Computed values

Within MACE-MPA-0 (machine-learned potential), Nb5RuSiGe (Pmm2) (1 + 1 superlattice) is found to have a heat of formation of -0.36 eV atom⁻¹. Within PET-MAD-S 1.6 (machine-learned potential), TiAuGeSi (P4/nmm, No. 129) is found to have a heat of formation of -0.24 eV atom⁻¹. 1T-lithium titanium disulfide was studied in GGA-PBEsol, where its heat of formation equals -1.53 eV atom⁻¹. Within r²SCAN+D3(BJ), InGaPSb (P2221) (remark: doubtful: it includes the strain energy of another functional's geometry) is found to have a heat of formation of -0.25 eV atom⁻¹. KAu$_2$As (I-42d, No. 122) was studied in GGA-PBEsol, where its heat of formation equals -0.22 eV atom⁻¹. V$_6$MoFe (Pm-3, No. 200) was studied in HSE06 hybrid DFT, where its heat of formation equals 0.15 eV atom⁻¹. Pb3SnS2Te2 (Cm) was studied in r2SCAN meta-GGA, where its heat of formation equals -0.49 eV atom⁻¹. Ir$_4$GaSn$_2$Pb (P-6m2, No. 187) (SL with (m, n) = (2, 2)) was studied in GGA-PBEsol, where its heat of formation equals -0.06 eV atom⁻¹. Within PET-OMat-S (machine-learned potential), PtNiGe (P4/nmm) is found to have a heat of formation of -0.38 eV atom⁻¹. Within GGA-PBEsol, Co$_2$NiCuIn$_4$ (Pmm2, No. 25) is found to have a heat of formation of 0.04 eV atom⁻¹. Within RPA@PBEsol, TiPtPdAu (I-4m2, No. 119) (remark: doubtful: it includes the strain energy of another functional's geometry) is found to have a heat of formation of -0.67 eV atom⁻¹. Within GGA-PBEsol, CaCo$_2$Ga$_2$ (Fddd, No. 70) is found to have a heat of formation of -0.25 eV atom⁻¹. HfFeZn$_2$Ag$_2$ (P-4m2, No. 115) (SL with (m, n) = (2, 2)) was studied in GGA-PBEsol, where its heat of formation equals 0.12 eV atom⁻¹. Nb3Ti2Mo2 (R-3m) was studied in r²SCAN+D3(BJ), where its heat of formation equals -0.07 eV atom⁻¹. LaYCo$_2$Bi$_4$ (P4/nmm, No. 129) (SL with (m, n) = (2, 2)) was studied in MACE-MPA-0 (machine-learned potential), where its heat of formation equals -0.39 eV atom⁻¹. AlB2-type niobium diboride (P6/mmm, No. 191) was studied in RPA@r²SCAN, where its heat of formation equals -0.74 eV atom⁻¹. As measured, it has a formation enthalpy of -180 kJ/mol (give or take 0.016, one of five measurements, from −0.60 to −0.85 eV, at 298 K). Within r2SCAN meta-GGA, MoFePt$_2$ (P4/mmm, No. 123) is found to have a heat of formation of -0.33 eV atom⁻¹. Within GGA-PBEsol, MgHgCd$_2$Se$_4$ (I-4, No. 82) (SL with (m, n) = (1, 1)) is found to have a heat of formation of -0.62 eV atom⁻¹. Within r2SCAN meta-GGA, Sc$_2$Ru$_3$Co (R-3m, No. 166) is found to have a heat of formation of -0.38 eV atom⁻¹. Within r2SCAN meta-GGA, Ti$_2$In (Cmcm, No. 63) is found to have a heat of formation of -0.21 eV atom⁻¹. Within optB86b-vdW, CaUSi$_4$ (I-4m2, No. 119) (SL with (m, n) = (1, 1)) (remark: doubtful: it includes the strain energy of another functional's geometry) is found to have a heat of formation of -0.30 eV atom⁻¹. Within TM, BaAg$_2$As$_2$ (I4/mmm, No. 139) (remark: doubtful: it includes the strain energy of another functional's geometry) is found to have a heat of formation of -0.51 eV atom⁻¹. Within MS-PBEl, MnSnNi$_6$ (P4/mmm, No. 123) (SL with (m, n) = (2, 2)) (remark: doubtful: it includes the strain energy of another functional's geometry) is found to have a heat of formation of -0.18 eV atom⁻¹. Within r2SCAN meta-GGA, Li$_2$TaNbFe$_2$Sn$_2$ (P-4m2, No. 115) (SL with (m, n) = (1, 1)) is found to have a heat of formation of -0.10 eV atom⁻¹.